Computed values

With PET-MAD-S 1.6+D3(BJ) (machine-learned potential), we obtain for In4Ga2Se5S (P3m1) (+2.4% uniaxial strain along [1-100], other dimensions held) an energy relative to the unstrained cell of 3.676 meV/atom and a uniaxial stress, positive in tension of 1.775 GPa.

With DFT (LDA), we obtain for TiNi2Zn (P4/mmm) a volume of 11.9 Å³ per atom.

With PET-OMAD-S (machine-learned potential), we obtain for V$_2$Ti$_3$Si$_4$ (P2$_1$/c, No. 14) a shear modulus (Hill average) of 95.02 GPa, a Young's modulus (Hill average) of 236.4 GPa, a Poisson's ratio (Hill average) of 0.244, a longitudinal speed of sound in a polycrystal of 7.740 km/s, a transverse speed of sound in a polycrystal of 4.505 km/s and an elastic Debye temperature of 615.9 K.

Calculations on NbWSi2C4 (P3m1) with SCAN (remark: doubtful: it includes the strain energy of another functional's geometry) yield a formation energy of 0.10 eV per atom.

Calculations on Ir$_3$Zn$_4$ (R-3m, No. 166) with hybrid DFT (HSE06) yield a calculated band gap of 0.00 eV.

Calculations on manganese aluminum boride MAB phase (Cmmm, No. 65) with rVV10 yield a density of states within about 0.2 eV of the Fermi level of 0.516 states/eV per atom, a spin polarisation near the Fermi level of 18.02 % and a largest spin moment on one atom of 0.358 μB. When it is measured, the ordered moment is 0.71 μB (for Mn, at 1.6 K, by neutron diffraction).

With DFT (PBEsol), we obtain for La$_8$P$_3$NS$_3$ (R-3m, No. 166) (-2% biaxial strain in the (10-10) plane) a volume of 25.8 Å³ per atom.

Calculations on TaMn$_2$P$_2$ (I4/mmm, No. 139) (on the lattice of ZrMn2P2) with PBEsol+SOC yield a density of states within about 0.2 eV of the Fermi level of 0.986 states/eV per atom.

Calculations on Nb$_2$CoIrNi$_8$ (P-4m2, No. 115) (+0.8% uniaxial strain along [100]) with optPBE-vdW yield a density of states within about 0.4 eV of the Fermi level of 1.054 states/eV per atom, a spin polarisation near the Fermi level of -25.06 % and a largest spin moment on one atom of 1.433 μB.

With DFT (r2SCAN), we obtain for SrNiGe$_2$ (Cmcm, No. 63) (+1.2% biaxial strain in the (010) plane) a lattice constant a of 4.459 Å, a lattice constant b of 16.98 Å, a lattice constant c of 4.228 Å, a density of 6.050 g/cm³, a mean distance to the nearest neighbour of 2.589 Å and a shortest distance from Ge to its first shell of neighbours of 2.368 Å. Experimentally, SrNiGe2 (Cmcm) has a = 4.429, b = 17.42, c = 4.2 Å (single crystal, single-crystal X-ray diffraction, on the paper's own axes).

Calculations on YCoF5 (C2/c) with DFT (PBEsol) yield a net magnetic moment of 0.43 μB per atom.

With PET-OMat-S (machine-learned potential), we obtain for RuAg3Co2 (P3m1) a bulk modulus of 136 GPa.

Calculations on PtPd (Pmmn, No. 59) with EAM (force field) yield a shear modulus (Hill average) of 63.88 GPa, a Young's modulus (Hill average) of 177.4 GPa, a Poisson's ratio (Hill average) of 0.389, a longitudinal speed of sound in a polycrystal of 4.544 km/s, a transverse speed of sound in a polycrystal of 1.940 km/s and an elastic Debye temperature of 266.2 K.

Calculations on sodium lanthanum indium iodide (NaLaIn₂I₆) (R3, #146) with DFT (r2SCAN) yield a hole mass (harmonic mean over directions) of 1.355 m_e.

Calculations on Hf$_2$CSe MAX phase (+0.8% biaxial strain in the (0001) plane) with PET-MAD-S 1.6 (machine-learned potential) yield a volume of 16.0 Å³ per atom.

Calculations on Ag8Al3Ga3 (Pm) (Pm order with 42% unlike pairs) with rMS-RPBEl (remark: doubtful: it includes the strain energy of another functional's geometry) yield an energy relative to the Pm order with 67% unlike pairs of 0.871 meV/atom.

With DFT (r2SCAN), we obtain for In3GaAs4 (I4/mmm) (+0.8% biaxial strain in the (001) plane) a strain normal to the (001) plane of -0.325 %.

With hybrid DFT (HSE06), we obtain for BaLuCuFeO5 (P4mm) (remark: not the ground state) a calculated band gap of 0.00 eV.

With DFT (PBEsol), we obtain for Hf6PbAs2 (P3) a volume of 19.9 Å³ per atom.

Calculations on Mo3WSe8 (R3m) with GFN1-xTB (tight binding) (remark: doubtful: it relaxed to a cell whose proportions differ from the given one's by over 8%) yield a volume of 19.6 Å³ per atom.

Calculations on Be4HgTe5 (I-4m2) with DFT (PBEsol) yield a volume of 24.3 Å³ per atom.

With r2SCAN+rVV10, we obtain for GeHF$_3$ (P6$_3$, No. 173) (at 8 GPa) a volume of 10.0 Å³ per atom.

With DFT (r2SCAN), we obtain for Ba3SiCl2 (Immm) a volume of 36.4 Å³ per atom.

Calculations on RuCo$_3$GeSi$_3$ (R3, No. 146) (-3% biaxial strain in the (0001) plane) with DFT (r2SCAN) yield a density of states within about 0.2 eV of the Fermi level of 0.307 states/eV per atom, a spin polarisation near the Fermi level of -55.97 % and a largest spin moment on one atom of 0.403 μB.